Simulation summary

DFT-PBEsol gives YNp3Sb4 [Pm-3m] a magnetic moment of 1.48 μB per atom.
DFT-r2SCAN predicts that a neutral Ge vacancy (VGe) in Al₃Ge₂Sc₃Zn [P31m] (27 atoms per supercell) has a mean outward relaxation of the nearest neighbours around the defect of -0.033 Å and a maximum host-atom displacement Δr_max of 0.068 Å.
DFT-PBEsol predicts that Al₄CoRh₃ [P4/mmm] has an atomic volume of 12.7 Å³ per atom.
DFT-HSE06 predicts that monoclinic wolframite-type copper(II) tungstate [P2/c] (remark: not the ground state) has a highest spin moment of any atom of 0.790 μB. Experimentally, CuWO4 (triclinic cuproscheelite, P-1) has an ordered moment of 0.67 μB (for Cu).
DFT-PBEsol gives Cl₂F₄MoNa₂ [C2/m] (remark: doubtful) a CBM effective mass of 8.34 m_e.
DFT-HSE06 gives a CaIn₂Pd(001) slab [Cmcm] (11.6 Å thick film) a vacuum work function of 4.05 eV.
r²SCAN+D3(BJ)+SOC predicts that neutral antisite Zr on the Ga sublattice (ZrGa) in Ga₂PtZr₂ [P4/mbm] (30 atoms per supercell) has a D(E) averaged from about 0.4 eV below to about 0.4 eV above EF of 0.439 states/eV per atom.
PBEsol+DMFT gives GeIrTi [P6̄2m] a largest long-lived d-shell local moment in the paramagnetic state of 0.160 μB, a largest unscreened (instantaneous) d-shell local moment of 1.603 μB and an effective mass enhancement of 1.151.